Simulation summary

compound	symmetry	case	theory	remark	result	measured
Ca2CuF8	C2/m	(100) surface plane, t_film = 4.4 Å	PBEsol	-	largest single-site spin moment (m_max) 0.505 μB	-
Sr2CoTcO6	I4/m	(100) surface plane, t_film = 10.9 Å	r2SCAN	not the ground state	largest single-site spin moment (m_max) 2.689 μB	-
VPd3	Pm-3m	In substituting for V, 1 in 8	HISS	-	largest single-site spin moment (m_max) 2.486 μB	-
K16Au4TeCl11	I4/mmm	-	r²SCAN+rVV10	-	largest single-site spin moment (m_max) 0.682 μB	-
TiFe2Si	Fm-3m	(110) surface, 4.0 Å film	r²SCAN+rVV10	doubtful	largest single-site spin moment (m_max) 1.950 μB	-
Na3VBr6	C2	(100) surface plane, t_film = 6.7 Å	r²SCAN+D3(BJ)	-	largest single-site spin moment (m_max) 1.884 μB	-
monoclinic FeAsO4	-	nickel atom occupying an iron lattice site, sublattice concentration 1/8	r2SCAN	not the ground state	largest single-site spin moment (m_max) 3.976 μB	-
Cs3Cl2Br	P-3m1	sulfur atom occupying a bromine lattice site, sublattice concentration 1/4	r2SCAN	doubtful	largest single-site spin moment (m_max) 0.909 μB	-
AlSeO4F	P-1	neutral F vacancy, 28-atom cell	r2SCAN	doubtful: the cell, or its vacuum, may be too small for this result	largest single-site spin moment (m_max) 0.298 μB	-
FrK2F3	P-3m1	barium atom occupying a francium lattice site, sublattice concentration 1/9	HSE06	-	largest single-site spin moment (m_max) 0.014 μB	-
ZnMoO4	P2/c	Se substituting for Zn, 1 in 4	HISS	doubtful: differences from other cells or methods may come from unequal k-meshes, smearings or other settings	largest single-site spin moment (m_max) 0.515 μB	-
B2 ScCo	-	-	PBEsol	-	largest single-site spin moment (m_max) 0.153 μB	-
In2CuMnS4	I-42m	thallium atom occupying an indium lattice site, sublattice concentration 1/8	vdW-DF2	-	largest single-site spin moment (m_max) 4.340 μB	-
FeCo2InN	P4/mmm	-	HSE06	-	largest single-site spin moment (m_max) 2.447 μB	-
ScVCr2O6	R3	-	BEEF-vdW	-	largest single-site spin moment (m_max) 2.705 μB	-
Ba3MnNb2O9	P-3m1	-	r2SCAN	-	largest single-site spin moment (m_max) 4.342 μB	ordered moment = 4.91 μB (for Mn, 1.5 K, neutron powder diffraction)
Sr2FeAuO6	R-3	-	optPBE-vdW	not the ground state	largest single-site spin moment (m_max) 3.276 μB	-
majindeite (Mg2Mo3O8)	-	manganese atom occupying a magnesium lattice site (4-fold site), sublattice concentration 1/4	AM05	doubtful: this method may have relaxed the cell to another structure than the given one	largest single-site spin moment (m_max) 4.222 μB	-
Mn2SnS6	C2/m	2D sheet, layer number N = 1	HISS	-	largest single-site spin moment (m_max) 3.605 μB	-
Na2OsRuF12	C2	-	BLYP	-	largest single-site spin moment (m_max) 2.009 μB	-
triclinic CuWO4	P-1	niobium atom occupying a tungsten lattice site, sublattice concentration 1/4	r2SCAN	not the ground state	largest single-site spin moment (m_max) 0.691 μB	-
Rb2ReI6	Fm-3m	(111) surface plane, t_film = 6.5 Å	r2SCAN	not the ground state	largest single-site spin moment (m_max) 2.348 μB	-
ZnCo3Te4O12	P-1	-	r²SCAN+rVV10	not the ground state	largest single-site spin moment (m_max) 2.631 μB; excess enthalpy over a mechanical mixture of Pnma CoTeO3 and Pnma ZnTeO3 0.079 meV/atom	-
Rb2ZrCl4Br2	C2/m	indium atom occupying a zirconium lattice site, sublattice concentration 1/4	r2SCAN	-	largest single-site spin moment (m_max) 0.138 μB	-